Simulation summary

Crystal, Space group, Theory, Formation energy from the elements [eV/atom], expt.
trigonal As2 Sn2 Te5, P-3m1, r²SCAN+rVV10, -0.10, -
orthorhombic B3 Cr2, Cmcm, DFT (r2SCAN), -0.37, -
cubic Pd1 S32 Y16 Zn7, P-43m, r²SCANh, -1.94, -
monoclinic Ge3 Ni2 O8, C2/m, hybrid DFT (HSE06), -1.60, -
monoclinic Al2 Te3, Cc, r²SCAN+rVV10, -0.53, "Al2 Te3 (phase not stated): formation enthalpy -78 kcal/mol (298 K, combustion microbomb calorimetry)"
monoclinic In2 Se4 Sn1, C2/m, r²SCAN+rVV10, -0.58, -
Ni3Ir, I4/mmm, DFT (r2SCAN), 0.01, -
tetragonal Bi4 Cd1 La2, P-4m2, r²SCAN+rVV10, -0.76, -
tetragonal H5 K3 Zn1, I4/mcm, DFT (r2SCAN), -0.32, -
tetragonal In1 Ni31, I4/mmm, DFT (r2SCAN), 0.01, -
rhombohedral Ag6 Au7, R-3m, DFT (r2SCAN), 0.01, -
tetragonal Ge7 Ti4 Zn1, I-4m2, DFT (r2SCAN), -0.41, -
hexagonal Ba1 Be2 O4 Zn1, P-62c, hybrid DFT (HSE06), -2.45, -
orthorhombic Ba4 O10 Ti3, Fmm2, hybrid DFT (HSE06), -3.17, -
cubic Bi1 Cu3 Ni4 O12, Im-3, DFT (r2SCAN), -0.94, -
Y3FeGe3, C2/m, DFT (r2SCAN), -0.80, -
rhombohedral Cu1 N4 Ti6, R-3m, DFT (r2SCAN), -1.42, -
chalcopyrite AgGaS2, -, hybrid DFT (HSE06), -0.64, "formation enthalpy -302.8 kJ/mol (298 K, EMF)"
orthorhombic C1 Ti1 V3, Pnma, DFT (r2SCAN), -0.34, -
monoclinic Se4 Sn1 Tl2, P2_1/c, DFT (r2SCAN), -0.38, -
tetragonal Fe3 Zn4, I4/mmm, DFT (r2SCAN), 0.04, -
Y6MoO12, R-3, hybrid DFT (HSE06), -3.38, -
Ca3Tl5, Cmcm, r²SCAN+rVV10, -0.42, -
CuHg2AlSe4, I-4, DFT (r2SCAN), -0.51, -
tetragonal Cd3 Cu6 Ge2 S12 Sn1, I-42m, DFT (r2SCAN), -0.53, -
Cu2HgIn2S5, C2221, DFT (r2SCAN), -0.55, -
tetragonal Mn1 Si1 Sm1, P4/nmm, DFT (r2SCAN), -0.65, -
orthorhombic Al1 La3 O6, Cmc2_1, DFT (r2SCAN), -3.63, -
LiCuO, I4/mmm, DFT (r2SCAN), -1.30, "formation enthalpy -391.9 kJ/mol (powder, 298 K, oxide melt drop solution calorimetry)"
hexagonal Ga1 In1 S3, P6_1, DFT (r2SCAN), -0.80, -
monoclinic O32 Ru1 Sc8 V7, C2, DFT (r2SCAN), -2.98, -
Ga2SbP, R3m, r²SCAN+rVV10, -0.27, -